RbAgSe4 (P212121): calculated and measured properties

### Volume
| source | value | notes |
|---|---|---|
| r2SCAN+rVV10 | 28.22 Å³/atom | calculated |
| experiment | 29.03 Å³/atom | diffraction |

### Band gap
| source | value | notes |
|---|---|---|
| r2SCAN+rVV10 | 1.36 eV | calculated |
| hybrid DFT (HSE06) | 1.95 eV | calculated |
| experiment | 1.58 eV | optical diffuse reflectance |